Compound & Space group & Case & Method & Remark & Result & measured \\
\hline
As2 In4 P1 Sb1 & P-42m & (110) biaxial strain, ε = -3% & PBEsol & - & strain normal to the (110) plane 2.505 % & - \\
zinc blende FeN & - & at 12 GPa & LDA & doubtful & density of states within about 0.2 eV of the Fermi level 0.607 states/eV per atom; mean Fermi velocity 3.891 10⁵ m/s & - \\
chalcopyrite AgAlSe$_2$ & - & at 1.5 GPa & PBE & - & lowest optical phonon at the zone centre (negative if imaginary) 24.03 cm⁻¹ & - \\
wurtzite BN & - & (0001) biaxial strain, ε = -2.25% & PET-OMat-S (machine-learned potential) & - & energy relative to the unstrained cell 21.61 meV/atom; mean in-plane stress, positive in tension -26.64 GPa & - \\
Mn1 S2 Zn1 & Cm & under biaxial strain of +1.5% in the (010) plane, other dimensions fixed & PBEsol & - & mean distance to the nearest neighbour 2.331 Å; shortest distance from Mn to its first shell of neighbours 2.322 Å; longest distance from Mn to its first shell of neighbours 2.399 Å & - \\
Li6NBr3 & Fm-3m & at 8 GPa & rSCAN & - & theoretical smallest direct gap 3.038 eV & - \\
Al1 B1 N2 & P-6m2 & at 6 GPa & rVV10 & - & volume 11 Å³/atom & - \\
L10 FeNi & P4/mmm & - & LAK & - & volume 12 Å³/atom & volume 11.49 Å³/atom (diffraction) \\
Ba3 Hf1 O9 Ti2 & Amm2 & - & PBE+U & - & mean electron mass 0.85 m_e & - \\
In1 K1 O1 S1 & Pmm2 & - & PBE & - & energy of formation -1.1 eV/atom & - \\
In2 N1 P1 & P-6m2 & - & rev-vdW-DF2 & - & mean Fermi velocity 2.266 10⁵ m/s & - \\
Hf1 Se1 Te1 & P3m1 & -1.5% uniaxial strain parallel to [1-100] & PBE & - & density of states within about 0.2 eV of the Fermi level 0.219 states/eV per atom; mean Fermi velocity 4.407 10⁵ m/s & - \\
GeSiO4 & Imm2 & at 7.5 GPa & GLLB-SC & - & mean electron mass 0.67 m_e & - \\
GaAlSe3 & C2/m & at 2 GPa & revPBE & - & theoretical smallest direct gap 0.395 eV & - \\
Co3NiSi8 & C2/m & +3% biaxial strain in the (100) plane & WC & - & density of states within about 0.4 eV of the Fermi level 0.292 states/eV per atom & - \\
WTiMoS6 & - & sheet, -0.5% uniaxial strain in its plane, at right angles to a shortest lattice vector & optB86b-vdW & - & electron affinity 5.9 eV & - \\
Cd2 Mg1 S3 & P6$_3$mc & - & PET-MAD-S 1.6 (machine-learned potential) & - & volume 24 Å³/atom & - \\
LaAgTi2O6 & P4/mmm & +3.6% biaxial strain in the (001) plane, other dimensions held & PBEsol+U & - & theoretical band gap 2.0 eV & - \\
Hf1 Nb1 O8 Zr2 & P-4m2 & (001) biaxial strain, ε = +0.75% & LDA & doubtful: the average over energy may be far from the value at the Fermi level itself, and can even change the other way & density of states within about 0.4 eV of the Fermi level 0.254 states/eV per atom & - \\
ordered PdTe$_{0.5}$Se$_{1.5}$ & P2$_1$ & (010) biaxial strain, ε = +0.8% & MACE-MPA-0 (machine-learned potential) & - & energy relative to the unstrained cell 0.655 meV/atom; mean in-plane stress, positive in tension 0.609 GPa & - \\
ordered ZnSe$_{0.5}$Te$_{0.5}$ & P3m1 & - & GLLB-SC & - & theoretical smallest direct gap 0.962 eV & ZnSe0.5Te0.5 (alloy, F-43m): band gap 2.12 eV \\
N3 Nb1 Ta2 & P6$_3$/mmc & - & PW91 & - & density of states within about 0.4 eV of the Fermi level 0.272 states/eV per atom & - \\
Ga1 In5 P6 & P3m1 & - & GFN1-xTB (tight binding) & - & volume 26 Å³/atom & - \\
body-centered cubic Ta & - & - & revTPSS & - & bulk modulus 212 GPa & bulk modulus 192 GPa (bcc, Vinet fit, Ar pressure medium, high-pressure XRD) \\
NbS & F-43m & - & LDA & - & density of states within about 0.2 eV of the Fermi level 1.263 states/eV per atom; mean Fermi velocity 3.823 10⁵ m/s & - \\
EuTiO3 & Pm-3m & - & WC & - & net moment 1.4 μB/atom & EuTiO3 (perovskite, slightly tetragonal at low temperature, I4/mcm): saturation moment per atom 1.346 μB (powder, SQUID magnetometry) \\
SnZr2CGe2 & P3m1 & - & RPBE & - & theoretical band gap 0.0 eV & - \\
O4 Ti1 V1 & Cm & +2% uniaxial strain parallel to [010] & MACE-MPA-0 (machine-learned potential) & - & energy relative to the unstrained cell 2.435 meV/atom; uniaxial stress, positive in tension 3.215 GPa & - \\
WMoO6 & - & sheet, +2% uniaxial strain in its plane, at right angles to a shortest lattice vector & PBEsol & - & mean electron mass 0.67 m_e & - \\
N1 Sc1 & P6$_3$/mmc & (0001) biaxial strain, ε = +1.5% & optB88-vdW & - & mean electron mass 0.38 m_e & - \\
Ge3 N8 Si2 Sn1 & Pm & - & MACE-MPA-0 (machine-learned potential) & - & elastic Debye temperature 513.5 K & - \\
Co & Fm-3m & AFM stacking of FM (111) layers & PBEsol & - & net moment 0.0 μB/atom & Co (fcc, Fm-3m): saturation moment per atom 1.7 μB (approximate value) \\